Calculated properties

Task: estimate the DFT-HSE06 result for HgCsSbSe3 (Cmc2_1).
Answer: calculated energy gap 1.62 eV
Measurements on HgCsSbSe3 (Cmcm) find a band gap of 1.6 eV (powder, diffuse reflectance).

Q: What does DFT-r2SCAN give for an isolated As solute atom in θ-tantalum(III) nitride?
A: The solution energy of As relative to its pure element is 3.24 eV, the dissolution energy of arsenic at saturation is 3.94 eV and the change in supercell volume due to one As atom is 13.5 Å3.

Task: estimate the DFT-r2SCAN result for In2CuCa (041) (Cmcm).
Answer: WF 3.60 eV

Q: What does r2SCAN+rVV10 give for Pt6CaKB2 (10-13) (P6/mmm)?
A: The surface energy σ is 1.62 J/m2.

Q: What does DFT-r2SCAN give for scandium trialuminide (P6_3/mmc)?
A: The V/N is 17.2 Å^3/atom.

Q: What does r2SCAN+rVV10 give for C4O2S4 (P2_1/c)?
A: The modulus of elasticity in shear is 7 GPa and the elastic modulus is 18 GPa.

Task: estimate the DFT-r2SCAN result for Cu2W2Ta2Ti (I4/mmm).
Answer: total magnetic moment per atom 0.00 μ_B/atom

Task: estimate the r2SCAN+rVV10 result for Ru3FeCe2 (21-31) (R-3m).
Answer: surface energy σ 1.92 J/m2